According to r²SCAN, 4H-Ag (initial space group P63/mmc) has a resistivity at 300 K of 2.0 μΩ cm. Experiment gives Ag (Fm-3m) a resistivity of 1.63 μΩ cm (bulk).

At the GW (G₀W₀@PBE) level, zinc-blende BeS (space group F-43m) (under 9 GPa) shows a calculated band gap of 4.21 eV. Experimentally, BeS (F-43m) at ambient pressure has a band gap of 5.5 eV.

According to PBEsol, CaNiF3 (space group Pm-3m) has an energy of formation of -2.12 eV per atom.

At the rigid-ion Morse (force field) level, wurtzite ZnO (space group P63mc) (+3.6% biaxial strain in the (0001) plane) shows a volume of 11.5 Å³ per atom. In the lab, unstrained ZnO (P63mc) shows a volume of 11.90 Å³/atom (293 K, diffraction).

At the r²SCAN level, TaTiCo6 (space group P-6m2) shows a volume of 11.4 Å³ per atom.

According to r²SCAN, Au2Bi (space group Fd-3m) has a density of states within about 0.4 eV of the Fermi level of 0.245 states/eV per atom.

According to PBEsol, Pt2Al3 (space group P-3m1) (+0.5% uniaxial strain along [0001]) has a mean transverse strain of -0.133 %.

According to MACE-MPA-0 (machine-learned potential), RhRu3 (space group P-6m2) has a shear modulus (Hill average) of 191.8 GPa, a Young's modulus (Hill average) of 483.6 GPa, an elastic constant C11 of 642.2 GPa, an elastic constant C12 of 206.3 GPa, an elastic constant C13 of 187.9 GPa and an elastic constant C33 of 584.8 GPa.

At the PBEsol level, L21 TiNi2Sn shows a lowest optical phonon at the zone centre (negative if imaginary) of 117.1 cm⁻¹.

At the PET-MAD-S 1.6 (machine-learned potential) level, Nb3WAl2C2 (space group P3m1) shows a lowest optical phonon at the zone centre (negative if imaginary) of 76.08 cm⁻¹.

At the PBEsol level, NaN3 (space group R-3m) (initial space group R-3m) shows a static permittivity of 5.0. Experiment gives it a static permittivity of 6.4.

According to MACE-MPA-0 (machine-learned potential), fcc Pt (+1.5% uniaxial deformation along [110]) has an energy relative to the unstrained cell of 1.303 meV/atom and a uniaxial stress, positive in tension of 1.632 GPa.